{"compound": "A15 Ti3Pt", "method": "GGA-PBE", "density of electronic states g(E) within roughly 0.2 eV on either side of the Fermi level [states/eV per atom]": 1.249}
{"compound": "Ga3Al3N5P", "space_group": "Cm", "system": "biaxially strained by +3% in the (001) plane, cell otherwise fixed", "method": "GGA-PBEsol", "remark": "doubtful", "density of electronic states g(E) within roughly 0.4 eV on either side of the Fermi level [states/eV per atom]": 0.021}
{"compound": "PdNi3Ge2Si2", "space_group": "Pm", "system": "biaxial ε∥ = +0.8%, (100) plane", "method": "GGA-PBEsol", "remark": "doubtful", "strain energy Es [meV per atom]": 1.282}
{"compound": "4H-BaMnO3", "system": "biaxial ε∥ = +1.5%, (11-20) plane", "method": "PET-OMat-S (machine-learned potential)", "remark": "not the ground state", "cell volume per atom [A^3/atom]": 13.7, "experiment": "unstrained BaMnO3 (R-3m): volume 12.93 Å³/atom (diffraction)"}